Crystal & Space group & Method & Result & lab value \\
\hline
CsSnF3 (cesium tin fluoride) & R3m & DFT (r2SCAN) & volume per atom 22.9 A^3/atom & CsSnF3 (P21/c): volume 22.72 Å³/atom (296 K, diffraction) \\
TiVRe2 & Fm-3m & r2SCAN, quasi-harmonic to first order & average linear CTE at 300 K (r2SCAN) 5.4 ×10⁻⁶ K⁻¹; r2SCAN average linear TEC in the range 300–1000 K 5.8 ×10⁻⁶ K⁻¹; Grüneisen γ (300 K, r²SCAN) 1.64 & - \\
NaBr2 & I4/mmm & r2SCAN+rVV10 & crystallographic density D_x 3.54 g/cm³; formation energy ΔE_cp relative to the most competing phases 112 meV/atom; cohesive energy (E_coh) 2.45 eV atom⁻¹; density of states at the Fermi energy 0.14 per eV per atom & - \\
3R-niobium diselenide & - & optB86b-vdW & magnetic moment per atom 0.00 Bohr magnetons per atom & - \\
NaTlO & Pnma & r2SCAN+rVV10 & magnetic moment per atom 0.00 Bohr magnetons per atom & - \\
ZrCu2Cd & Fm-3m & DFT (r2SCAN) & volume per atom 16.0 A^3/atom & - \\
SrSnP & P4/nmm & DFT (r2SCAN) & crystallographic density D_x 4.58 g/cm³; formation energy ΔE_cp relative to the most competing phases -18 meV/atom; cohesive energy (E_coh) 3.69 eV atom⁻¹; density of states at the Fermi energy 0.28 per eV per atom & - \\
TlLaGeCl6 & P3 & r2SCAN+rVV10 & magnetic moment per atom 0.00 Bohr magnetons per atom & - \\
Li2Rh3Ge & R-3m & DFT (r2SCAN) & volume per atom 15.3 A^3/atom & - \\
BiIrTe & P213 & r2SCAN with spin-orbit coupling & spin splitting at the top of the valence band with the r2SCAN meta-GGA 230 meV; r²SCAN spin-splitting energy ΔE at the CBM 24 meV; valley splitting energy at the top of the valence band with the r2SCAN meta-GGA 230 meV & - \\
Na2PdBr6 & P-31m & rev-vdW-DF2 & crystallographic density D_x 4.19 g/cm³; formation energy ΔE_cp relative to the most competing phases 123 meV/atom & - \\
LaPdSn3 & I4mm & r2SCAN with the coupling to phonons & r2SCAN Sommerfeld coefficient 3.78 mJ/(mol K²) & - \\
HgPdCl6 & P-31c & r2SCAN+rVV10 & ΔH_f -0.64 eV atom⁻¹ & - \\
LiTlSb2 & P4/mmm & r2SCAN+rVV10, from the optical spectrum & Drude plasma frequency 7.15 eV & - \\
Ca2Nb2O7 (calcium pyroniobate) & Pna21 & DFT (r2SCAN) & ΔH_f -3.16 eV atom⁻¹ & Ca2Nb2O7 (P21): formation enthalpy -3346 kJ/mol (298.15 K) \\
Ca2PbCl6 & P-31m & HSE06 with spin-orbit coupling & offset of the smallest direct gap above the band gap from the HSE06 hybrid functional with spin-orbit interaction 0.00 eV & - \\